DFT results

Calculations on Ti3Sn [Pm-3m] (+1.6% biaxial strain in the (001) plane, other dimensions held) with DFT-HSE06 yield a calculated band gap of 0.0 eV. With DFT-PBEsol, we obtain for HfGeSi$_2$O$_8$ [No. 71] a V/N of 9 Å^3/atom. Calculations on SnS$_2$ (tin disulfide) [No. 227] (-3.6% [001] uniaxial strain, lateral dimensions fixed) with DFT (LDA) yield a wavenumber of the lowest-lying optical phonon at the Brillouin zone centre (negative if imaginary) of 56.74 1/cm. With DFT-r2SCAN, we obtain for NiAs-type MgTe [P63/mmc] (+3% biaxial strain in the (11-20) plane, other dimensions held) a calculated direct gap E$_g$,dir of 2.401 eV. Experimentally, unstrained MgTe (F-43m) has a band gap of 3.5 eV (quoted in the Experimental column of Table 1). With DFT-HSE06, we obtain for beryllium manganese selenide (BeMn$_3$Se$_4$) [No. 160] (constrained to the BeZn$_3$Se$_4$ lattice) a largest on-site spin moment of 4.514 Bohr magnetons. Calculations on intermetallic Mg$_2$PtZn [No. 123] with WC (remark: doubtful) yield an avg. Fermi velocity v$_F$ of 10.48 10⁵ m/s. With MACE-MPA-0 (machine-learned potential), we obtain for Rb$_2$MnCl$_5$Br [No. 107] (remark: without LO-TO splitting) a top zone-centre optical mode of 321 1/cm. With DFT-PBEsol, we obtain for intermetallic Ti$_2$MoAl [No. 131] a density of 5.828 g/cm^3, a mean nearest-neighbor separation of 2.563 Å, a lattice constant a of 4.989 Å, a lattice parameter c of 5.007 Å and an average distance from the Ti site to its 14 nearest neighbors of 2.903 Å. With DD-PBE0, we obtain for BaAsO$_3$ [No. 225] a calculated band gap of 1.5 eV. Calculations on La$_2$Au$_2$SbP [No. 156] with HISS yield a near-Fermi-level density of states (DOS, window half-width ≈ 0.2 eV) of 0.258 states/eV per atom. Calculations on titanium chromium carbide (TiCrC$_2$) [No. 160] with DFT-r2SCAN yield a wavenumber of the lowest-lying optical phonon at the Brillouin zone centre (negative if imaginary) of 263.1 1/cm. Calculations on MgPtCu2 [P4/mmm] with DFT-PBEsol yield a (ρλ)_avg over directions of 13.68 10⁻¹⁶ Ω m², an in-plane ρλ product of 11.89 10⁻¹⁶ Ω m², an out-of-plane (c-axis) ρλ product of 19.55 10⁻¹⁶ Ω m², a ν$_{VRH}$ of 0.301, a polycrystalline longitudinal sound velocity of 4.741 km s⁻¹ and a transverse elastic wave velocity in the polycrystal of 2.528 km s⁻¹.